In3P2As (P3m1) / GFN1-xTB (tight binding) / shear modulus (VRH average) 20.98 GPa / VRH-averaged elastic modulus E 56.60 GPa / C11 94.74 GPa / C12 48.38 GPa / C13 43.25 GPa / C33 101.5 GPa
TiGaO3 (Pm-3m) / MACE-MPA-0 (machine-learned potential) / formation energy -2.06 eV/atom
B20 RuGe / GW (G0W0@PBE) (remark: doubtful: the step to a band edge, which was taken from another method's bands, may not hold here) / calculated band-gap energy 0.24 eV [experimental value: band gap = 0.15 eV (B20 cubic, ceramic, electrical resistivity)]
columbium carbide (NbC) (Fm-3m), constrained to the HfC lattice / PET-OMat-S (machine-learned potential) (remark: without LO-TO splitting) / highest optical phonon frequency at Γ 387 cm-1 [experimental value: unstrained NbC (Fm-3m): zone-centre TO phonon = 17 THz (zone-centre optical mode, TO and LO not distinguished)]
willemite-II trisilicon tetranitride, (001) in-plane biaxial strain of +3% / DFT (PBEsol) (remark: doubtful) / average electron effective mass 0.57 mₑ [experimental value: Si3N4 (amorphous): electron mass = 0.5 m_e (film, approximate value)]
MgGeSb2 (Pna2_1) / r²SCANh / calculated Eg^dir 1.249 eV
HgMgSe2 (P3m1) / WC / formation energy -0.77 eV/atom
Al2B2N3P (Pmm2) / DFT-LDA / reciprocal of the direction-averaged inverse hole effective mass 0.959 mₑ
W2Se3Te (Imm2), Imm2-ordered, unlike-pair fraction 29% / rVV10 / calculated band-gap energy 0.90 eV
CoIrLu2C2 (Pmmm) / MACE-MPA-0 (machine-learned potential) / bulk modulus K 158 GPa
Hg2Mg2SeTe3 (Pmm2) / SevenNet-0 (machine-learned potential) (remark: without LO-TO splitting) / highest optical phonon frequency at Γ 237 cm-1
Pb2HfNbO6 (P4/mmm), -1% uniaxial strain along [001] / MACE-MPA-0 (machine-learned potential) / energy relative to the unstrained structure 1.049 meV atom⁻¹ / axial stress under uniaxial loading (tensile positive) -2.409 GPa
W3CrFe8 (P3m1) / SevenNet-0 (machine-learned potential) / average volume per atom 12.0 Å3/atom
ZnMnO3 (R32), (0001) in-plane biaxial strain of +3% / AM05 / calculated Eg^dir 1.133 eV
Al2PAs (R3m) / PET-OMAD-S (machine-learned potential) / lowest optical phonon frequency at Γ (imaginary shown as negative) 80.83 cm-1
NbSiC2 (P6_3mc), P = 12 GPa / rVV10 / total density of states (TDOS) at EF 0.452 states/eV per atom